First-principles data

With r2SCAN+rVV10, we obtain for orthorhombic tantalum(V) nitride a ΔH_f of -1.32 eV atom⁻¹. Experimentally, Ta3N5 (Cmcm) has a formation enthalpy of -849.8 kJ/mol, or -1.101 eV/atom (powder, high-temperature oxide melt drop solution calorimetry).

Calculations on the (100) surface of YbIr2Ge2 (space group P4/nmm) with r²SCAN yield an electron work function of 4.23 eV.

Calculations on La2BaTe4 (110) (space group I-42d, tetragonal) with r2SCAN+rVV10 yield a γ_surf of 0.66 J m⁻².

Calculations on Pb2Hf2Y2C3 (space group P-3m1, trigonal) (no spin) with r²SCAN yield a crystal density of 9.81 g/cm^3, a cohesive energy per atom of 6.16 eV atom⁻¹ and a DOS at the Fermi level of 0.286 per eV per atom.

Calculations on Bi4YTe2 (space group R-3m, rhombohedral) with r2SCAN+D4 yield a volume per atom of 34.9 Å^3/atom.

Calculations on Ti2MgB6 (space group P6/mmm, hexagonal) with r²SCAN yield a crystal density of 3.85 g/cm^3, a formation energy ΔE_cp relative to the most competing phases of 10 meV per atom, a cohesive energy per atom of 6.14 eV atom⁻¹ and a DOS at the Fermi level of 0.09 per eV per atom.

Calculations on Ni4O5H4F2 (space group P4/mbm, tetragonal) with r2SCAN+U yield a weighted surface energy γ̄ (Wulff shape) of 0.39 J m⁻², an area fraction of the dominant facet family in the Wulff shape of 64 %, a degree of flatness of the equilibrium particle shape of 1, a degree of elongation of the equilibrium particle shape of 2.31 and an E_form (5 nm NP) of -1.345 eV atom⁻¹.

With r2SCAN, with faces that a learned potential relaxed and DFT didn't, we obtain for RhMg2Cs2Sb3O12 (space group P-1, triclinic) an E_form of a 5 nm particle from MLFF-relaxed slabs not re-relaxed in DFT of -1.757 eV atom⁻¹.